Computed values

- Hg2SSe [P-4m2, #115]: DFT-PBE crystal density 7.360 g/cm3, mean nearest-neighbor separation 2.637 Å, unit cell dimension a 4.339 Å, lattice constant c 6.139 Å, ⟨d⟩ from the Hg site to its 4 NNs 2.658 Å
- InGa4AlN6 [Cm, #8]: PET-OMat-S (machine-learned potential) polycrystalline shear modulus in the Voigt-Reuss-Hill approximation 96.08 GPa, Hill-averaged Young's modulus 240.2 GPa
- Li8CoSe6 [P63cm, #185]: DFT-PBE (remark: not the ground state; doubtful) maximum local spin moment 2.152 μB
- HfO2 [P-3m1, #164], sheared by +3.6% between the [11-20] and [0001] axes: DFT (LDA) computed minimum direct band gap 4.897 eV [observed: unstrained HfO2 (monoclinic, P21/c): smallest direct gap = 5.61 eV (powder, 300 K, diffuse reflectance)]
- L12 PdCu3, ε_biax = -1% in the (001) plane: PET-OMat-S (machine-learned potential) softest optical mode frequency at q = 0 (negative if unstable) 142.3 cm^-1
- In2TeSe [R3m, #160]: rev-vdW-DF2 (remark: doubtful) polycrystalline shear modulus in the Voigt-Reuss-Hill approximation 13.05 GPa, Hill-averaged Young's modulus 33.24 GPa, elastic stiffness constant C11 55.18 GPa, elastic stiffness constant C12 16.82 GPa, elastic stiffness constant C13 12.73 GPa, elastic stiffness constant C33 33.16 GPa
- Na2TaNbO6 [P4/mmm, #123]: DFT-PBEsol elastic stiffness constant C33 454.9 GPa, elastic stiffness constant C44 77.76 GPa, ν_VRH 0.264, speed of sound (longitudinal, polycrystalline) 7.901 km/s, transverse wave speed cT in a polycrystalline solid 4.474 km/s, θD^el 642.0 K
- Cs4NaLiSb2Cl12 [I4/mmm, #139]: HSE06@PBE computed minimum direct band gap 1.801 eV
- LaYAl2O6 [P4/mmm]: SevenNet-l3i5 (machine-learned potential) softest optical mode frequency at q = 0 (negative if unstable) -162.8 cm^-1
- h-BN, [1-100] axis strained uniaxially by -0.8%: HSEsol (remark: doubtful: the cell may not be fully relaxed) computed electronic band gap 4.80 eV [observed: unstrained BN (hexagonal, P63/mmc): band gap = 5.8 eV (298 K)]
- Pt2Ni6GeSi7 [Pm, #6], at 5 GPa: RPBE density of states within about 0.4 eV of the Fermi energy 0.292 states/eV per atom
- WMo3S3Se5 [P3m1, #156], ε_biax = +3% in the (0001) plane: PBE+D3(BJ) cell volume per atom 19.7 Å3/atom
- AlB5N6 [P-6m2, #187]: PBE+D3(BJ) cell volume per atom 9.8 Å3/atom
- MoSSe [P-6m2, #187]: DFT (LDA) (remark: doubtful) electron effective mass m* 0.62 m_0
- Ba2SrIrO6 [Fm-3m, #225], [001] axis strained uniaxially by -3%: DFT-PBEsol (remark: not the ground state; doubtful) net magnetic moment μ 0.26 μB per atom
- CoCuInSb [Pmn21, #31], ε_biax = +1.2% in the (001) plane: DFT-PBE computed electronic band gap 0.00 eV